Simulation summary

Compound, Symmetry, Case, measured, Functional, Result
CsCl-type potassium iodide, -, -, "KI (Fm-3m): shear modulus = 5.96 GPa; KI (NaCl structure, Fm-3m): Young's modulus = 15.34 GPa (polycrystal, 298 K, Voigt-Reuss-Hill average of single-crystal constants, from single-crystal elastic constants)", GGA-PBE, directionally averaged hole effective mass (harmonic mean) 0.890 m0; Voigt–Reuss–Hill shear modulus 5.34 GPa; VRH Young's modulus 14.04 GPa; c11 31.60 GPa; c12 3.09 GPa
Cs4PtPdC4, "P-3m1, #164", -, -, WC, electron effective mass 0.39 m0
Mg2Ti3O8, "P6_3mc, #186", -0.75% uniaxial deformation along [0001], -, SevenNet-l3i5 (machine-learned potential), energy relative to the unstrained structure 0.275 meV per atom; uniaxial stress σ (positive in tension) -1.036 GPa
rhombohedral K2Sn2O3, -, -, "a = 6.001, c = 14.327 Å (rhombohedral, X-ray diffraction), density = 3.98 g/cm³ (rhombohedral)", GGA-PBE, lattice parameter along the a axis 6.141 Å; lattice parameter c 14.44 Å; density 3.841 g/cm3; average nearest-neighbour interatomic distance 2.346 Å